First-principles data

* Mo4GaSiC2 (space group P-6m2): r2SCAN-L volume 13.2 Å³/atom
* Ag4SnBi (space group F-43m): DFT (PBEsol) volume 20.4 Å³/atom
* C4O2S4 (space group P21/c), at 1 GPa: r2SCAN+D3(BJ)-ATM volume 15.7 Å³/atom; vs experimental value: C4O2S4 (P21/c) at ambient pressure: volume = 17.27 Å³/atom (293 K, diffraction)
* C7H10NO5P (space group P-1): HSE06+D3(BJ) volume 9.1 Å³/atom; vs experimental value: volume = 9.23 Å³/atom (100 K, diffraction)
* TiMoNiGa5 (space group Pmm2): PET-OMat-S (machine-learned potential) volume 14.9 Å³/atom
* BaCuSb (space group P63/mmc): MS1 volume 29.1 Å³/atom
* Ca2Pd6Ga (space group C2/m), -1% uniaxial strain along [100]: r2SCAN meta-GGA volume 18.0 Å³/atom
* Ca2BiSbO6 (space group R-3): DFT (PBEsol) volume 14.1 Å³/atom
* TaSn3S8 (space group P-3m1), -1% biaxial strain in the (0001) plane: r2SCAN+D3(BJ) volume 21.7 Å³/atom
* CaRuPb2O6 (space group R3), R3 order with 71% unlike pairs: DFT (PBEsol) volume 14.1 Å³/atom
* Zn3N2 (space group C2/m): r2SCAN meta-GGA volume 11.0 Å³/atom
* TlFeCl6 (space group R-3), spins parallel: DFT (PBEsol) volume 23.2 Å³/atom